Crystal & Symmetry & System & Method & Remark & Result & experiment \\
\hline
fluorite calcium fluoride & - & point defect Cu_{Ca}, site fraction 1/8 & r2SCAN & doubtful & computed largest Eg near the Fermi energy 4.049 eV & undoped CaF2 (Fm-3m): band gap = 11.8 eV \\
tetragonal La4YGa5 & P4/mmm, tetragonal & (101) surface plane, film thickness 3.6 Å & HSE12s & doubtful: it includes the strain energy of another functional's geometry & surface energy γ 1.11 J m-2 & - \\
orthorhombic Mg2NiO4 & Imma, orthorhombic & point defect Pt_{Ni}, site fraction 1/4 & r2SCAN-L & doubtful: it includes the strain energy of another functional's geometry & substitutional energy 0.50 eV & - \\
MgSnP & - & (100) slab, ca. 9 Å thick, in the ordered crystal's own setting & r2SCAN & - & vacuum work function 3.60 eV & - \\
monoclinic AlIn3Se4 & Cm, monoclinic & - & LDA & - & harmonic average of the effective mass of holes over crystal directions 0.156 m₀ & - \\
tetragonal SrCuRhSb2 & P4/nmm, tetragonal & - & PET-OMAD-S (machine-learned potential) & - & formation energy from the elements -0.59 eV/atom & - \\
tetragonal HfAgZn & I4mm, tetragonal & (100) surface plane, film thickness 7.6 Å & PBEsol & - & average DOS within approximately ±0.2 eV of the Fermi level 0.794 states/eV per atom & - \\
orthorhombic Ir4Co3Ru2 & Imm2, orthorhombic & - & r2SCAN & doubtful: it includes the strain energy of another functional's geometry & mixing enthalpy with respect to I4/mmm Ir4Co5 and I4/mmm Ir4Ru5 147.4 meV per atom & - \\
AgSeO3 & P-1 & - & rev-vdW-DF2 & - & volume per atom 16.2 Å3/atom & - \\
tetragonal Sr2CaLaIr & P4/mmm, tetragonal & point defect Au_{Ir}, site fraction 1/6 & vdW-DF-C09 & - & average DOS within approximately ±0.4 eV of the Fermi level 0.773 states/eV per atom & - \\
Cd3S2Se & Immm & neutral S vacancy, 30-atom cell & HSE06 & - & computed largest Eg near the Fermi energy 0.707 eV; computed HOMO-LUMO energy gap ΔEHL 0.000 eV & - \\
ScAlO3 perovskite & Pnma & - & mBEEF & doubtful: it includes the strain energy of another functional's geometry & formation energy from the elements -3.56 eV/atom & - \\
monoclinic Cd3ZnSe4 & Pm, monoclinic & neutral point defect V_{Cd} (site 3 of 3), 32-atom host supercell, chemical potentials taken from the elemental phases & PBEsol & - & energy of formation 3.19 eV & - \\
B2 PdAl & Pm-3m, cubic & point defect Ga_{Pd}, dopant: Ga, 25% & r2SCAN & - & average DOS within approximately ±0.4 eV of the Fermi level 0.257 states/eV per atom & - \\
CoPt & P4/nmm & (100) surface, 10.7 Å film & HSE06 & - & vacuum work function 4.73 eV & - \\
tetragonal ZrCo2As2 & P4/nmm, tetragonal & - & MACE-MPA-0 (machine-learned potential) & without LO-TO splitting & top zone-centre optical mode 320 cm⁻¹ & - \\
rhombohedral Mg3Ag4Al & R-3m, rhombohedral & point defect Zn_{Al}, site fraction 1/4 & MACE-MPA-0 (machine-learned potential) & - & substitutional energy 0.09 eV & - \\
orthorhombic K2Li4SbAs & Pmm2, orthorhombic & - & r2SCAN & - & harmonic average of the effective mass of holes over crystal directions 0.407 m₀; arithmetic mean of the Voigt and Reuss shear moduli 12.78 GPa; Young's modulus (Voigt–Reuss–Hill average) 31.50 GPa; maximum zone-centre vibrational frequency of the computational cell 435.6 cm⁻¹; mixing enthalpy with respect to Pmmn KLi2As and Pmmn KLi2Sb 7.429 meV per atom; VRH Poisson's ratio 0.232 & - \\
rhombohedral KBe2BO3F2 & R32, rhombohedral & point defect Ra_{K}, site fraction 1/4 & rSCAN & doubtful: it includes the strain energy of another functional's geometry & substitutional energy 1.17 eV & - \\
PdAu8 & I4/mmm & (110) surface, 18.2 Å film & SOGGA & - & vacuum work function 5.21 eV & - \\
monoclinic CdZnSeTe & Cc, monoclinic & (010) surface plane, film thickness 4.3 Å & optB88-vdW & doubtful: it includes the strain energy of another functional's geometry & surface energy γ 0.37 J m-2 & - \\
trigonal GaAlSeS & P3m1, trigonal & neutral point defect S_{i}, 36-atom supercell & r2SCAN+D3(BJ) & - & displacement d_max of the most displaced host atom 0.712 angstrom & - \\
Ba2PdGe & - & (11-20) slab, thickness ≈ 9 Å, indices referred to the ordered cell, Au substituted for the outermost Pd & PBEsol & - & vacuum work function 2.81 eV & - \\
Au2Sn3 & P63/mmc & - & PBEsol & - & B0 82 GPa & - \\
trigonal Ti4Ga2CN & P-3m1, trigonal & vanadium-on-titanium substitution (next to 3 C), site fraction 1/16 & rMS-RPBEl & doubtful: it includes the strain energy of another functional's geometry & substitutional energy 0.46 eV & - \\
hexagonal Zr6PdSe2 & P-62m, hexagonal & - & PET-MAD-S 1.6 (machine-learned potential) & without LO-TO splitting & top zone-centre optical mode 214 cm⁻¹ & - \\
trigonal Mg2Pd4In3 & P-3m1, trigonal & neutral point defect Mg_{Pd} (8-fold site), 36-atom host supercell, chemical potentials taken from the elemental phases & PBEsol & doubtful & energy of formation 0.97 eV & - \\
tetragonal AuAg2In & I-4m2, tetragonal & - & PBEsol & without LO-TO splitting & top zone-centre optical mode 154 cm⁻¹ & - \\
tetragonal Mg2PdSn2 & I4_1/amd, tetragonal & - & PBEsol & without LO-TO splitting & top zone-centre optical mode 263 cm⁻¹ & - \\
monoclinic CsK2Cr3Te6 & C2/m, monoclinic & - & r2SCAN & doubtful & CBM effective mass 0.32 m₀ & - \\
cubic VRu2Zn & Fm-3m, cubic & neutral point defect Vac_{Zn}, 32-atom host supercell, chemical potentials taken from the elemental phases & PBEsol & - & energy of formation 2.62 eV & - \\
tetragonal BeZnSi2P4 & I-4, tetragonal & point defect Sb_{Zn}, site fraction 1/4 & vdW-DF2 & - & substitutional energy 4.07 eV & - \\